DFT results

HSE03 predicts that Cl substituting for O (3-fold site) in a sheet of MnTeMoO6 (1 in 24) (remark: not the ground state; doubtful) has a calculated maximum gap around the Fermi energy of 1.378 eV.
r2SCAN gives an oxygen dopant on a fluorine site in RbScHgF6 (space group P312) (x_O = 2.78%) (remark: doubtful) a calculated maximum gap around the Fermi energy of 1.858 eV.
LDA predicts that a neutral rubidium-site vacancy (4-fold site) in Rb4SeTe (space group R-3m) (24-atom supercell) has a calculated maximum gap around the Fermi energy of 1.610 eV and a calculated HOMO-LUMO gap of 0.000 eV.
HSE12 gives a selenium dopant on an oxygen site (2-fold site) in Rb3NaW2O8 (space group P-3m1) (1-in-24 replacement) a calculated maximum gap around the Fermi energy of 5.251 eV and a calculated HOMO-LUMO gap of 5.251 eV.
HSE06 predicts that an antimony dopant on a titanium site in tetragonal PbTiO3 (1-in-8 replacement) (remark: doubtful: it relaxed to a cell whose proportions differ from the given one's by over 8%) has a calculated maximum gap around the Fermi energy of 1.684 eV, a calculated HOMO-LUMO gap of 1.684 eV, a cell spin magnetic moment of 1 μ_B and a highest spin magnetic moment among all atomic sites of 0.684 μ_B.
DD-r²SCANH gives In4GaP5 (space group I-4) a calculated maximum gap around the Fermi energy of 1.722 eV and a calculated HOMO-LUMO gap of 1.722 eV. Measurements on Ga0.2In0.8P (alloy, F-43m) find a band gap of 1.54 eV (single crystal, 300 K, direct, absorption).
HSE06 predicts that Si substituting for Al (site 5 of 7) in GaAl7P7As (space group Cm) (3.57% Si) has a calculated maximum gap around the Fermi energy of 2.101 eV and a calculated HOMO-LUMO gap of 0.000 eV.
HSE06 predicts that neutral copper at an interstitial site in NaSrRhF6 (space group P312) (27-atom supercell) has a calculated maximum gap around the Fermi energy of 3.163 eV, a calculated HOMO-LUMO gap of 3.163 eV, a cell spin magnetic moment of 1 μ_B and a highest spin magnetic moment among all atomic sites of 0.526 μ_B.
HSE06 predicts that BaIn2Ir4Sn4 (space group I-42m) has a calculated maximum gap around the Fermi energy of 0.444 eV and a calculated HOMO-LUMO gap of 0.444 eV.
N12-SX predicts that ZnMoO4 (space group P2/c) has a calculated maximum gap around the Fermi energy of 3.865 eV and a calculated HOMO-LUMO gap of 3.865 eV. As measured, it has a band gap of 3.22 eV (wolframite).
HSE06 gives cubic CsVF3 a calculated maximum gap around the Fermi energy of 4.910 eV, a calculated HOMO-LUMO gap of 4.910 eV and a highest spin magnetic moment among all atomic sites of 2.483 μ_B.
HSE06 predicts that WMoSe4 (space group P-6m2) has a calculated maximum gap around the Fermi energy of 1.435 eV and a calculated HOMO-LUMO gap of 1.435 eV. Measurements on Mo0.5W0.5Se2 (monolayer, P63/mmc) find an optical gap of 1.65 eV (monolayer, 12 K, photoluminescence).
M06-SX gives a neutral cadmium-site vacancy (next to 4 Se) in Cd2SSe (space group Pmm2) (24-atom supercell) (remark: doubtful: the moment doesn't fit the electron count, so bands are partly filled on this k-mesh) a calculated maximum gap around the Fermi energy of 1.044 eV, a calculated HOMO-LUMO gap of 0.000 eV, a cell spin magnetic moment of 0.992 μ_B and a highest spin magnetic moment among all atomic sites of 0.248 μ_B.
rVV10 predicts that a neutral O interstitial in CaSnBr4 (space group C2/m) (36-atom cell) has a calculated maximum gap around the Fermi energy of 1.652 eV and a calculated HOMO-LUMO gap of 1.652 eV.
LDA predicts that CaWO4 (space group C2/c) has a calculated maximum gap around the Fermi energy of 3.971 eV and a calculated HOMO-LUMO gap of 3.971 eV.
GW (G0W0@HSE06) predicts that bixbyite In2O3 (space group Ia-3) has a calculated maximum gap around the Fermi energy of 2.693 eV and a calculated HOMO-LUMO gap of 2.693 eV. Experimentally, In2O3 (Ia-3) has a band gap of 2.89 eV.
DD-RSH-CAM gives Rb2SeF4Br2 (space group I4/mmm) a calculated maximum gap around the Fermi energy of 4.037 eV and a calculated HOMO-LUMO gap of 4.037 eV.
HSE06 gives a neutral S vacancy (next to 4 Cd) in MgCd5S2Se4 (space group R3) (24-atom cell) a calculated maximum gap around the Fermi energy of 2.134 eV and a calculated HOMO-LUMO gap of 2.134 eV.
DD-RSH-CAM gives a lithium dopant on a silicon site (site 1 of 3) in moissanite-6H (SiC) (1-in-24 replacement) (remark: doubtful) a calculated maximum gap around the Fermi energy of 1.145 eV and a cell spin magnetic moment of 1 μ_B. As measured, undoped SiC (6H, P63mc) has a band gap of 3.0 eV (298 K).
r²SCAN+D4 gives a neutral oxygen-site vacancy in Sr3AlO4H (space group I4/mcm) (36-atom supercell) a calculated maximum gap around the Fermi energy of 2.614 eV and a calculated HOMO-LUMO gap of 2.614 eV.
PBEsol predicts that an aluminum dopant on a cadmium site (site 2 of 3) in Mg3Cd3SSe5 (space group Cm) (1-in-9 replacement) has a calculated maximum gap around the Fermi energy of 1.554 eV and a calculated HOMO-LUMO gap of 0.000 eV.
r2SCAN gives K substituting for Ba in BaCuAs (space group P213) (1 in 16) a calculated maximum gap around the Fermi energy of 0.960 eV and a calculated HOMO-LUMO gap of 0.000 eV.
B1WC gives SiO2 (space group Ibam) a calculated maximum gap around the Fermi energy of 7.422 eV and a calculated HOMO-LUMO gap of 7.422 eV. Experimentally, SiO2 (phase not stated) has a band gap of 8.6 eV (bulk).
mBEEF predicts that a neutral lead-site vacancy (site 3 of 4) in Pb4Sn3S7 (space group Imm2) (28-atom supercell) has a calculated maximum gap around the Fermi energy of 0.422 eV and a calculated HOMO-LUMO gap of 0.422 eV.